How well do first-principles methods describe C10H16Cl2N4O8 (P-1)?

Volume. Calculations give 9.15 Å³/atom with r²SCAN+rVV10. Experiment gives 10.02 Å³/atom (291 K, diffraction).